Calculated properties

Q: What does PET-OMat-S (machine-learned potential) give for Au2Pd3Ba (space group P6/mmm) (remark: without LO-TO splitting)?
A: The top zone-centre optical mode is 190 1/cm.

Q: What does PET-OMAD-S (machine-learned potential) give for In2Rh (space group Fm-3m) (remark: without LO-TO splitting)?
A: The top zone-centre optical mode is 163 1/cm.

Task: estimate the PET-OMAD-S (machine-learned potential) result for AgGeSb (space group P213) (remark: without LO-TO splitting).
Answer: top zone-centre optical mode 187 1/cm

Task: estimate the r2SCAN result for ZrRb2Cl2I4 (space group C2/m) (remark: without LO-TO splitting).
Answer: top zone-centre optical mode 307 1/cm

Task: estimate the PBEsol result for KPt2Se3 (space group R-3m) (on the lattice of RbPt2Se3) (remark: without LO-TO splitting).
Answer: top zone-centre optical mode 228 1/cm

Q: What does r2SCAN give for TlCsO2 (space group R-3m) (-0.75% biaxial strain in the (0001) plane) (remark: without LO-TO splitting)?
A: The top zone-centre optical mode is 418 1/cm.

Q: What does r2SCAN+D3(BJ) give for GeAsSe (space group Pnna) (+1.5% biaxial strain in the (001) plane) (remark: without LO-TO splitting)?
A: The top zone-centre optical mode is 317 1/cm.

Q: What does r2SCAN give for ZrSrP2O8 (space group C2/m) (remark: without LO-TO splitting)?
A: The top zone-centre optical mode is 1205 1/cm.

Q: What does PET-MAD-S 1.6 (machine-learned potential) give for MoP2 (space group Cmc21) (+1% biaxial strain in the (100) plane) (remark: without LO-TO splitting)?
A: The top zone-centre optical mode is 475 1/cm.

Q: What does HSE06 give for Sn2SiGeO8 (space group I-4m2) (remark: without LO-TO splitting)?
A: The top zone-centre optical mode is 973 1/cm.

Q: What does r2SCAN give for V2MnO4 (space group Fd-3m) (remark: not the ground state; doubtful: the run may have ended in a false, metastable or unconverged electronic or spin state; without LO-TO splitting)?
A: The top zone-centre optical mode is 654 1/cm.

Q: What does r2SCAN give for MoHf2 (space group Cmcm) (-1% uniaxial strain along [010]) (remark: without LO-TO splitting)?
A: The top zone-centre optical mode is 194 1/cm.

Q: What does MACE-MPA-0 (machine-learned potential) give for Sn2Ag2CaBa (space group Imm2) (-1.5% biaxial strain in the (100) plane) (remark: without LO-TO splitting)?
A: The top zone-centre optical mode is 133 1/cm.

Q: What does HSE06 give for GaCo2Ge (space group Fm-3m) (+4.5% biaxial strain in the (001) plane) (remark: without LO-TO splitting)?
A: The top zone-centre optical mode is 217 1/cm.

Task: estimate the PBEsol result for InSc2N3 (space group P-3m1) (remark: without LO-TO splitting).
Answer: top zone-centre optical mode 616 1/cm

Q: What does HSE06 give for KBr2 (space group C2/m) (+1.5% biaxial strain in the (100) plane) (remark: without LO-TO splitting)?
A: The top zone-centre optical mode is 201 1/cm.

Task: estimate the PET-OMat-S (machine-learned potential) result for Ga2InBSb3P (space group Cm) (+2% biaxial strain in the (010) plane, other dimensions held) (remark: without LO-TO splitting).
Answer: top zone-centre optical mode 548 1/cm

Q: What does r2SCAN give for delta′-NbN (space group P63/mmc) (+1.6% uniaxial strain along [0001]) (remark: without LO-TO splitting)?
A: The top zone-centre optical mode is 647 1/cm.

Task: estimate the HSE06 result for MgSiP2 (space group Pna21) (remark: without LO-TO splitting).
Answer: top zone-centre optical mode 508 1/cm

Task: estimate the r2SCAN+D3(BJ) result for wolframite-type MoMgO4 (at 6 GPa) (remark: without LO-TO splitting).
Answer: top zone-centre optical mode 933 1/cm

Q: What does HSE03 give for BaCa2Y (space group P4/mmm) (remark: without LO-TO splitting)?
A: The top zone-centre optical mode is 154 1/cm.

Q: What does PET-OMat-S (machine-learned potential) give for Al2Ga3P2Sb3 (space group R3m) (+4.5% shear strain between [11-20] and [1-100]) (remark: without LO-TO splitting)?
A: The top zone-centre optical mode is 405 1/cm.

Q: What does SevenNet-0 (machine-learned potential) give for Cd5S4Te (space group I-4m2) (remark: without LO-TO splitting)?
A: The top zone-centre optical mode is 256 1/cm.

Q: What does vdW-DF-C09 give for HgPbS2 (space group Amm2) (remark: without LO-TO splitting)?
A: The top zone-centre optical mode is 260 1/cm.

Task: estimate the r2SCAN result for In2Ga4AlP7 (space group Imm2) (+2% uniaxial strain along [100]) (remark: without LO-TO splitting).
Answer: top zone-centre optical mode 444 1/cm

Task: estimate the MACE-MPA-0 (machine-learned potential) result for Au4TiSc3 (space group P4/mmm) (remark: without LO-TO splitting).
Answer: top zone-centre optical mode 202 1/cm

Task: estimate the r2SCAN result for GaCo2Y3 (space group P4/mmm) (remark: without LO-TO splitting).
Answer: top zone-centre optical mode 187 1/cm

Task: estimate the SevenNet-l3i5 (machine-learned potential) result for Ga4N2PSb (space group Cm) (remark: without LO-TO splitting).
Answer: top zone-centre optical mode 535 1/cm

Q: What does HSE06 give for AgEuTeF (space group P4/nmm) (remark: without LO-TO splitting)?
A: The top zone-centre optical mode is 251 1/cm.

Task: estimate the BEEF-vdW result for hexagonal-diamond Ge (+4.5% shear strain between [0001] and [11-20]) (remark: without LO-TO splitting).
Answer: top zone-centre optical mode 277 1/cm
In the lab, unstrained Ge (4-layer polytype, P63/mmc) shows a highest zone-centre phonon of 299 cm⁻¹ (powder, Raman).

Task: estimate the PBEsol result for epsilon-Fe3N (remark: without LO-TO splitting).
Answer: top zone-centre optical mode 603 1/cm

Task: estimate the PBEsol result for GeSi2 (space group P3m1) (remark: without LO-TO splitting).
Answer: top zone-centre optical mode 488 1/cm